DFT results

[PBE] RbLiS (P4/nmm): theoretical band gap = 3.00 eV
[PBEsol] Ba3In2O6(101) surface (I4/mmm), 4.1 Å film: theoretical band gap = 1.24 eV; vs measured: bulk Ba3In2O6 (tetragonal, I4/mmm): band gap = 2.8 eV (powder)
[HSE06] PtPdTe4(010) surface (P21/c), 9.9 Å film: theoretical band gap = 0.00 eV
[PBE] Pd4S (P-421c), (100) surface, 7.7 Å film: theoretical band gap = 0.00 eV